Computed values

* thallium monotelluride (Fm3̄m): r2SCAN+rVV10 formation energy per atom -0.22 eV atom⁻¹ [lab value: TlTe (I4/mcm): formation enthalpy -45 kJ/mol (at 298 K, by electromotive force measurements)]